Simulation summary

crystal, symmetry, case, functional, result, lab value
La2YIr9, R-3m, -, r²SCAN, optical absorption per unit volume of a small spherical particle in water between 400 and 700 nm 11 μm²/μm³; optical absorption per unit volume of a small spherical particle in water between 700 and 1350 nm 3.3 μm²/μm³, -
tetragonal WTa8, #139, -, r²SCAN, CIE L* 71; redness (a*) 4; b* (CIELAB color) -1; CIELAB chroma 4, -
orthorhombic NbOsCsO6, #74, -, r²SCAN, on-site magnetic moment m_Os 0.84 μB, -
hexagonal InAuMg6, #187, -, r²SCAN, ρλ along the worst axis 15.2 ×10⁻¹⁶ Ω m², -
orthorhombic Ir6Sc5Y, #65, -, r²SCAN, imaginary part of the interband dielectric function at 3 eV 6.5; imaginary part of the interband dielectric function at 5 eV 17, -
monoclinic MgBi4O9, #13, -, r²SCAN shifted to the HSE06 gap, n(0) 2.32; electronic dielectric constant 5.38; refractive index at 589 nm 2.49; static electronic birefringence 0.150; birefringence value (Δn) at λ = 589 nm 0.177; threshold energy for direct absorption of 1 per micrometer 2.58 eV, -
HfZrMnFe, F-43m, -, r²SCAN, on-site magnetic moment m_Hf -0.50 μB; on-site magnetic moment m_Zr -0.55 μB; on-site magnetic moment m_Mn 3.46 μB; on-site magnetic moment m_Fe 2.31 μB, -
orthorhombic Mo5Ta7, #65, -, r²SCAN, modulus of elasticity in shear 75.1 GPa; modulus of elasticity 203 GPa; Poisson's ratio ν 0.35; density ρ 14.3 g/cm³; bulk modulus under hydrostatic loading 230 GPa; universal anisotropy index (5G_V/GR + KV/KR − 6) 0.18, -
rhombohedral Pt7Pd2La3, #166, -, r²SCAN, elastic modulus c11 255 GPa; elastic modulus c12 135 GPa; elastic modulus c13 107 GPa; elastic modulus c33 240 GPa; elastic modulus c44 40.5 GPa; elastic modulus c14 7.8 GPa, -
tetragonal Sn2AgCa, #123, -, r²SCAN, mean Bader charge on calcium atoms 1.32 e; mean Bader charge on silver atoms -0.39 e; mean Bader charge on tin atoms -0.46 e, -
tetragonal GaZrSc2, #123, -, r²SCAN, hyperbolic bandwidth 0.00 eV; average imaginary part of the interband relative permittivity (800–2500 nm) 32, -
orthorhombic AlIrY, #57, -, r²SCAN, calculated Eg^SOC 0.00 eV, -
Zr4Cu3P8, P-4m2, -, r²SCAN, bulk modulus B0 137 GPa, -
orthorhombic Au9Ag2Sr3, #71, -, r²SCAN, mean Bader charge on strontium atoms 1.48 e; mean Bader charge on silver atoms 0.08 e; mean Bader charge on gold atoms -0.51 e, -
hexagonal Zn3Au12Mn, #187, -, r²SCAN, Mn spin moment magnitude (with SOC) 4.38 μB, -
Mo2FeNi6, C2/m, -, r²SCAN, calculated energy band gap 0.00 eV, -
tetragonal AlAg2Mg, #123, -, r²SCAN, real dielectric function ε1(633 nm) -13; absorptive part ε2 of the complex permittivity for 633 nm light 31, -
BaAg3Sn2, C2/m, -, r²SCAN, optical absorption per unit volume of a small spherical particle in water between 400 and 700 nm 19 μm²/μm³; optical absorption per unit volume of a small spherical particle in water between 700 and 1350 nm 7.7 μm²/μm³, -
B, P42/nnm, -, r²SCAN, "plasma frequency ωp 2.94 eV; square root of the mean-square Fermi velocity 3.11 ×10⁵ m/s; ρλ 19.9 ×10⁻¹⁶ Ω m²; ωp,min 2.36 eV; plasma frequency along the direction where it is highest 3.84 eV; resistivity–mean free path product along the best axis 13.7 ×10⁻¹⁶ Ω m²", -
orthorhombic IrPb2KO6, #58, Ir-193 Mossbauer data, r²SCAN, Ir IS vs. Ir metal 0.56 mm/s, -
CsTi3Si2O(PO4)6, C2/c, -, r²SCAN+U, V/N 14.0 Å³ per atom, CsTi3Si2O(PO4)6 (P-31c): volume 13.62 Å³/atom (diffraction)
LaIrPtSn2, P4/nmm, -, r²SCAN, mean Bader charge on lanthanum atoms 1.66 e; mean Bader charge on iridium atoms -1.56 e; mean Bader charge on platinum atoms -1.09 e; mean Bader charge on tin atoms 0.50 e, -
orthorhombic ZnAg5Mg2, #55, -, r²SCAN, ΔHf -0.12 eV per atom, -
orthorhombic Pd2IrMg8, #71, -, r²SCAN, Pd-site Vzz 1.42 ×10²¹ V/m²; palladium electric field gradient (EFG) asymmetry parameter 0.91; magnitude of e²qQ/h at the Pd site 22.7 MHz; highest zero-field quadrupole resonance frequency of the Pd nuclei 6.10 MHz, -
orthorhombic Na4P2O7, #19, -, r²SCAN, hole effective mass along [100] 8.7 m₀, -
hexagonal PdMg3Sc3Ge2, #189, -, r²SCAN, elastic modulus c11 146 GPa; elastic modulus c12 41.6 GPa; elastic modulus c13 60.3 GPa; elastic modulus c33 131 GPa; elastic modulus c44 74.8 GPa, -
tetragonal Ni2CaAs2, #129, -, r²SCAN, optical absorption per unit volume of a small spherical particle in water between 400 and 700 nm 26 μm²/μm³; optical absorption per unit volume of a small spherical particle in water between 700 and 1350 nm 6.6 μm²/μm³, -
HfPt2Zn, Pmmn, -, r²SCAN, optical absorption per unit volume of a small spherical particle in water between 400 and 700 nm 14 μm²/μm³; optical absorption per unit volume of a small spherical particle in water between 700 and 1350 nm 4.8 μm²/μm³, -
monoclinic ZrS2, #11, -, r²SCAN, energy separation between the two highest valence bands 0.37 eV, -
orthorhombic Zn4Au3Cu2, #71, -, r²SCAN, "plasma frequency ωp 7.44 eV; square root of the mean-square Fermi velocity 10.1 ×10⁵ m/s; ρλ 9.53 ×10⁻¹⁶ Ω m²; ωp,min 7.16 eV; plasma frequency along the direction where it is highest 7.61 eV; resistivity–mean free path product along the best axis 9.13 ×10⁻¹⁶ Ω m²", -
tetragonal Zn2CoBaGe, #123, -, r²SCAN, modulus of elasticity in shear 38.7 GPa; modulus of elasticity 97.2 GPa; Poisson's ratio ν 0.26; density ρ 6.43 g/cm³; bulk modulus under hydrostatic loading 66.7 GPa; universal anisotropy index (5G_V/GR + KV/KR − 6) 1.8, -
tetragonal RuNi2V, #119, -, r²SCAN, plasma frequency ωp 4.33 eV; square root of the mean-square Fermi velocity 2.97 ×10⁵ m/s; ρλ 8.79 ×10⁻¹⁶ Ω m²; degree of transport spin polarisation -10 %, -